First-principles data

Crystal & Space group & System & Method & Remark & Result & measured \\
\hline
KLaTi2O6 & Fm-3m & - & GGA-PBEsol & - & atomic volume 12 Å^3/atom & - \\
Li2BiSbO6 & R3 & - & PET-MAD-S 1.6+D3(BJ) (machine-learned potential) & - & bulk modulus B0 130 GPa & - \\
rock-salt CrN & Fm-3m, #225 & - & GGA-PBEsol & not the ground state & Debye temperature derived from elastic moduli 644.0 K & - \\
β-cristobalite O2Si & Fd-3m, #227 & under biaxial strain of +1% in the (111) plane & Tersoff (force field) & - & elastic strain energy 2.022 meV/atom; avg. in-plane stress (+ = tension) 1.782 GPa & - \\
LiRhSc2 & Fm-3m, #225 & - & SevenNet-0 (machine-learned potential) & without LO-TO splitting & highest phonon wavenumber at q = 0 (without LO–TO splitting) 326 cm-1 & - \\
BGaK2O4 & F-43m, #216 & at 2.5 gigapascals & r²SCAN & - & computed Eg 4.3 eV & - \\
CaO4Rh2 & Fd-3m, #227 & under uniaxial strain of +1.5% in the [111] direction & HSE06@PBE & - & computed Eg 2.8 eV & - \\
Hf2Se8TaZr & P2/m, #10 & ε = +1% along [010], all other strain components zero & r²SCAN+D3(BJ) & doubtful & electronic DOS in a window of about ±0.4 eV centered on the Fermi energy 0.246 states/eV per atom & - \\
AlLa2O6Sc & P4/mmm, #123 & at 2.5 gigapascals & GGA-PBEsol & - & atomic volume 12 Å^3/atom & - \\
GeTeZr & P4/nmm, #129 & - & GGA-PBE & - & lattice constant a 3.804 Å; lattice parameter c 9.477 Å; crystal density 7.059 g/cm³; average nearest-neighbor distance 2.846 Å & a = 3.83, c = 8.6 Å (diffraction), density 7.51 g/cm³ (tetragonal, directly measured, not X-ray) \\
C2Hf2NNb & P3m1, #156 & - & PET-MAD-S 1.6 (machine-learned potential) & - & polycrystalline shear modulus in the Voigt-Reuss-Hill approximation 159.5 GPa; polycrystalline Young's modulus (Hill) 391.7 GPa; second-order elastic constant C11 450.5 GPa; second-order elastic constant C12 125.0 GPa; second-order elastic constant C13 147.0 GPa; second-order elastic constant C33 418.4 GPa & - \\
tetragonal BaO3Ti & - & - & GGA-PBEsol & - & computed minimum vertical band gap 2.170 eV & smallest direct gap 3.13 eV (tetragonal, single crystal, 298 K, from k^2 extrapolation, optical absorption edge) \\
Ge4Pb3Si & P-43m, #215 & cell parameters taken from Sn3SiGe4 & GGA-PBE & - & average nearest-neighbor distance 2.529 Å; ⟨d⟩ from the Pb site to its 4 NNs 2.692 Å & - \\
Ba2LaNbO6 & C2/m, #12 & under biaxial strain of -3.6% in the (001) plane & GGA-PBEsol & doubtful & me* 0.80 mₑ & - \\
NaTlZn2F6 & Pmm2 & at 5 GPa & HSE06@PBE & - & computed Eg 5.2 eV & - \\
SnSi2Ge3 & P3m1 & - & PET-OMAD-S (machine-learned potential) & - & atomic volume 24 Å^3/atom & - \\
delta-MoN & P63mc & +1.6% biaxial strain in the (0001) plane, other dimensions held & optB86b-vdW & - & computed Eg 0.0 eV & unstrained MoN (P63mc): band gap 0 eV (a metal, no gap) \\
CaCeFe2O6 & R32, #155 & - & GGA-PBEsol & - & net magnetic moment μ 0.5 μB per atom & - \\
BaCu2Se4Sn & Ama2, #40 & under biaxial strain of -3% in the (001) plane & HSEsol & - & computed Eg 1.3 eV & unstrained BaCu2Se4Sn (Ama2): band gap 1.8 eV \\
Ge2Pb8SiSn & I4/mmm, #139 & - & GGA-PBEsol & - & electronic DOS in a window of about ±0.4 eV centered on the Fermi energy 0.408 states/eV per atom & - \\
Sr2NbTiO6 & P4/mmm & +1.6% uniaxial strain along [001] & AM05 & - & electronic DOS in a window of about ±0.2 eV centered on the Fermi energy 0.199 states/eV per atom & - \\
MoS4Se2W2 & P3m1, #156 & under uniaxial strain of -1% in the [0001] direction & GFN1-xTB (tight binding) & - & computed Eg 1.0 eV & - \\
La2O6ScTi & P4/mmm, #123 & - & GGA-PBEsol & - & ΔHf -3.4 eV per atom & - \\
Al4N2PSb & P3m1, #156 & - & SevenNet-0 (machine-learned potential) & - & atomic volume 16 Å^3/atom & - \\
F5LiNa4 & R-3m, #166 & - & GGA-PBEsol & - & me* 0.61 mₑ & - \\
Zn4TeSe3 & P-43m & at 2 GPa & PET-OMat-S+D3(BJ) (machine-learned potential) & - & atomic volume 23 Å^3/atom & - \\
half-Heusler CoNbSn & - & under biaxial strain of -1.5% in the (001) plane & GGA-PBEsol & doubtful & mean clamped-ion dielectric constant 23.82; direction-averaged n(0) 4.881 & - \\
SrMg4Hf & P-6m2 & - & GGA-PBE & - & electronic DOS in a window of about ±0.4 eV centered on the Fermi energy 0.969 states/eV per atom & - \\
MnFe2Pt4Ni5 & Pmm2 & +3% uniaxial strain along [100], other dimensions held & PET-OMat-S (machine-learned potential) & - & elastic strain energy 5.891 meV/atom; uniaxial tensile stress (negative in compression) 5.301 GPa & - \\
Cd2MgSe3 & P3m1 & +4.5% uniaxial strain along [1-100], other dimensions held & GGA-PBEsol & - & directionally averaged hole effective mass (harmonic mean) 0.220 mₑ; elastic strain energy 12.29 meV/atom; uniaxial tensile stress (negative in compression) 3.289 GPa & - \\
anatase TiO2 & I41/amd & +2% biaxial strain in the (001) plane & Buckingham (force field) & - & elastic strain energy 11.53 meV/atom; avg. in-plane stress (+ = tension) 7.917 GPa & - \\
Ba2Br6Mg & P-3m1, #164 & - & GGA-PBE & - & directionally averaged hole effective mass (harmonic mean) 3.561 mₑ & - \\